Computed values

crystal & space group & case & functional & remark & top zone-centre optical mode [cm-1] & observed \\
\hline
Mg3ZnO4 & R-3m & +1% uniaxial strain along [11-20], other dimensions held & rigid-ion Morse (force field) & without LO-TO splitting & 708 & - \\
boron nitride & - & sheet, +1% biaxial strain in its plane & GFN1-xTB (tight binding) & without LO-TO splitting & 1195 & - \\
BiSbSe$_3$ & - & sheet, +4.8% biaxial strain in its plane & PET-MAD-S 1.6+D3(BJ) (machine-learned potential) & without LO-TO splitting & 186 & - \\
MgZnS2 & P-4m2 & - & DFT-PBEsol & without LO-TO splitting & 349 & - \\
InGa2N3 & C222 & - & PET-OMat-S+D3(BJ) (machine-learned potential) & without LO-TO splitting & 641 & - \\
zinc-blende CdS & F-43m & - & DFT-PBE & without LO-TO splitting & 216 & CdS (F-43m): highest zone-centre phonon 246 cm⁻¹ (film, 4.1 nm, 100 K, in situ resonant Raman) \\
PtNi3Si8 & P4/mmm & - & SevenNet-l3i5 (machine-learned potential) & without LO-TO splitting & 349 & - \\
MgEu & Pm$\bar{3}$m, no. 221 & - & DFT-PBE & without LO-TO splitting & 179 & - \\
magnesium germanium nitride & P3m1, no. 156 & at 2 GPa & DFT-PBEsol & without LO-TO splitting & 826 & - \\
SiO2 & P6222 & +1.5% biaxial strain in the (10-10) plane & non-SCC DFTB (tight binding) & without LO-TO splitting & 1201 & unstrained SiO2 (rutile (stishovite), P42/mnm): highest zone-centre phonon 967 cm⁻¹ (Raman scattering) \\
InGa2AlSb4 & R3m & - & PET-MAD-S 1.6 (machine-learned potential) & without LO-TO splitting & 315 & - \\
Co$_2$Cu & I4/mmm, no. 139 & - & EAM (force field) & without LO-TO splitting & 267 & - \\
InGaPAs & P3m1, no. 156 & -2.4% biaxial strain in the (0001) plane & MACE-MPA-0 (machine-learned potential) & without LO-TO splitting & 305 & - \\
LuBiGa2O6 & P4/mmm & - & MACE-MPA-0 (machine-learned potential) & without LO-TO splitting & 752 & - \\
CdCl2-type CoCl2 & R-3m & +1.6% uniaxial strain along [11-20] & rVV10 & without LO-TO splitting & 247 & - \\
Hg$_3$Zn$_3$SSe$_5$ & P3m1, no. 156 & - & Stillinger-Weber (force field) & without LO-TO splitting & 417 & - \\
In$_2$SeS & P$\bar{6}$m2, no. 187 & +2% biaxial strain in the (0001) plane & PBE+D3(BJ) & without LO-TO splitting & 262 & - \\
NaInF$_4$ & R$\bar{3}$m, no. 166 & - & PET-MAD-S 1.6 (machine-learned potential) & without LO-TO splitting & 490 & - \\
NaNbS$_3$ & R3c, no. 161 & - & MACE-MPA-0+D3(BJ) (machine-learned potential) & without LO-TO splitting & 445 & - \\
monoclinic Al$_{3}$BiO$_{6}$ & Pm & - & MACE-MPA-0 (machine-learned potential) & without LO-TO splitting & 783 & - \\
Cd$_2$SeTe & P3m1, no. 156 & at 8 GPa & PBE+D3(BJ) & without LO-TO splitting & 219 & - \\
ZrCo$_6$Ge$_3$Si$_3$ & P$\bar{6}$m2, no. 187 & - & SevenNet-0 (machine-learned potential) & without LO-TO splitting & 462 & - \\
Zn$_4$S$_3$Se & P3m1, no. 156 & - & DFT-PBEsol & without LO-TO splitting & 334 & - \\
WSeTe & - & sheet & MACE-MPA-0 (machine-learned potential) & without LO-TO splitting & 262 & - \\
Al$_2$AsSb & R3m, no. 160 & -0.75% biaxial strain in the (0001) plane & PBE+D3 & without LO-TO splitting & 359 & - \\
NaAgSe & I4/mmm & - & MACE-MPA-0 (machine-learned potential) & without LO-TO splitting & 244 & - \\
W$_3$ZrO$_8$ & P2/m, no. 10 & - & PET-OMAD-S (machine-learned potential) & without LO-TO splitting & 725 & - \\
Ta2S5 & Pbam & - & SevenNet-l3i5+D3(BJ) (machine-learned potential) & without LO-TO splitting & 450 & - \\
anatase titania & - & +1.2% uniaxial strain along [001] & PET-MAD-S 1.6 (machine-learned potential) & without LO-TO splitting & 610 & unstrained TiO2 (anatase, I41/amd): highest zone-centre phonon 639 cm⁻¹ (powder, Raman) \\
LiBiGe2O6 & P4/mmm & - & PET-OMat-S (machine-learned potential) & without LO-TO splitting & 809 & - \\
Sn$_6$GeSi$_9$ & R3m, no. 160 & - & PET-MAD-S 1.6 (machine-learned potential) & without LO-TO splitting & 473 & - \\
Mg$_8$SnSiGe$_2$ & I4/mmm, no. 139 & - & PET-OMat-S (machine-learned potential) & without LO-TO splitting & 306 & - \\